WB2 (Pmmn); DFT (r2SCAN); volume per atom: 10 Å3/atom [measured: WB2 (P6/mmm): volume 8.03 Å³/atom (diffraction)]
barium calcium tantalum nitride (BaCaTaN3) (C2/c); DFT (r2SCAN); electron-phonon coupling strength calculated with r2SCAN for 0.05 added electrons per atom: 0.87; ω_log (r2SCAN, electron doping of 0.05 e/atom): 22.6 meV; r2SCAN-based critical temperature for superconductivity in anisotropic theory under n-type doping of 0.05 electrons per atom: 16.9 K; r2SCAN superconducting Tc for n-type doping of 0.05 electrons/atom: 13.7 K